trigonal TeS2 (P-3) by rev-vdW-DF2 (remark: with spin-orbit coupling) => energy relative to the most stable decomposition products 32 meV/atom
orthorhombic Ca3Eu2C3P2 (Pnma), (010)-oriented surface by r²SCAN => adsorption energy of intact NH3 (r²SCAN) -1.19 eV
monoclinic AgTiF7 (P2/c) by r²SCAN+rVV10 => D_calc 3.62 g cm⁻³, energy relative to the most stable decomposition products 49 meV/atom, cohesive energy of the solid 4.09 eV per atom
trigonal Ta2CSe (P-3m1), (0001)-oriented surface by r²SCAN => surface energy γ 0.04 J m⁻²
Cd3In3As2PSe3 (P3m1) by r²SCAN => shear modulus 23 GPa, E 60 GPa
2H-MoS2 (P63/mmc) by r²SCAN+rVV10 => volume 18.2 Å3/atom; vs experiment: volume = 17.86 Å³/atom (diffraction)
orthorhombic Mg2TiO4 (Pnma) by r²SCAN => volume 11.2 Å3/atom
monoclinic Ti2Ir2PtZn (C2/m) by r²SCAN => bulk modulus B_0 233 GPa